Calculated properties

| Crystal | Space group | System | Theory | Heat of formation [eV atom⁻¹] | expt. |
|---|---|---|---|---|---|
| InPtMn | P6$_{3}$/mmc | - | r²SCAN | -0.49 | - |
| Al$_{2}$NiFe | Fm-3m | treated as non-magnetic | r²SCAN | -0.41 | AlFe0.5Ni0.5 (alloy, Pm-3m): formation enthalpy = -89 kJ/mol, or -0.4612 eV/atom (high-temperature direct synthesis calorimetry) |
| Mn$_{3}$Co$_{2}$F$_{10}$ | C2 | - | r²SCAN+U | -2.70 | - |
| BaMnF4 | Cmc21 | - | PBE | -3.11 | - |
| KNaEuNbO5 | P4/nmm | - | r²SCAN | -2.76 | - |
| Zr13Co14Sn7Te6 | R3 | - | r²SCAN | -0.60 | - |
| Co$_{2}$Fe$_{4}$Mn | R-3m | - | r²SCAN | -0.11 | - |
| Mn$_{2}$YLaO$_{6}$ | R3 | - | r²SCAN | -2.98 | - |
| InIrTaLi | F-43m | - | PBE | -0.40 | - |
| LiSrLaFeO6 | Cm | - | r²SCAN+U | -2.35 | - |
| ScW3OsB5 | Cmcm | no spin | r²SCAN | -0.46 | - |
| Al$_{3}$AgTh$_{2}$ | P6/mmm | - | r²SCAN | -0.40 | - |
| BiBa$_{2}$ | I4/mmm | - | r²SCAN | -0.99 | - |
| SrEuC$_{2}$O$_{6}$ | Pm | - | r²SCAN | -2.41 | - |
| MnNiNaO$_{4}$ | P2$_{1}$/m | - | r²SCAN | -1.73 | - |
| SnNi$_{4}$Mn$_{3}$ | I4/mmm | - | r²SCAN | -0.24 | - |